Task: estimate the HSE06 hybrid DFT result for CuNi3Co3 [Cm, no. 8] (lattice parameters set to Co3Pt3Cu values).
Answer: theoretical band gap Eg 0.00 eV

Task: estimate the MS1 result for ordered Si0.5Sn0.25Ge0.25 [C2/m, no. 12] (remark: doubtful: a label or description may not fit the structure that was computed).
Answer: theoretical band gap Eg 0.00 eV

Q: What does HSE06 hybrid DFT give for CuSiBiS [R3m, no. 160]?
A: The theoretical band gap Eg is 0.88 eV.

Task: estimate the r2SCAN meta-GGA result for Mn2MgGeO6 [R3, no. 146] (remark: not the ground state).
Answer: theoretical band gap Eg 0.60 eV

Q: What does MS2 give for hexagonal FeGe [P6/mmm]?
A: The theoretical band gap Eg is 0.00 eV.
Experimentally, FeGe (P6/mmm) has a band gap of 0 eV (hexagonal kagome (CoSn type), metallic, no gap).

Q: What does HSE06 hybrid DFT give for MgFe2MnN [P4/mmm, no. 123] (ε_biax = +2% in the (001) plane)?
A: The theoretical band gap Eg is 0.00 eV.

Q: What does DFT (PBEsol) give for ordered Ga0.5Al1.5NP [P3m1, no. 156] (ε_biax = -1.5% in the (11-20) plane)?
A: The theoretical band gap Eg is 0.00 eV.

Task: estimate the M06-2X result for B4SbAsP2 [Pm] (+3% shear strain between [010] and [001]).
Answer: theoretical band gap Eg 3.13 eV

Q: What does HISS give for PtCoF6 [P-31c, no. 163]?
A: The theoretical band gap Eg is 4.29 eV.

Task: estimate the DFT (PBEsol) result for Al2NiRh4Cr [P4/mmm, no. 123] (lattice parameters set to CrRh4NiGa2 values).
Answer: theoretical band gap Eg 0.00 eV

Task: estimate the r2SCAN meta-GGA result for ScNaO2 [R-3m, no. 166] (lattice parameters set to NaYbO2 values) (remark: doubtful: two programs disagree under PBEsol).
Answer: theoretical band gap Eg 4.46 eV

Task: estimate the r2SCAN+rVV10 result for ordered SbScSe1.5Te1.5 [R3m, no. 160] (ε_biax = -1.5% in the (0001) plane).
Answer: theoretical band gap Eg 0.45 eV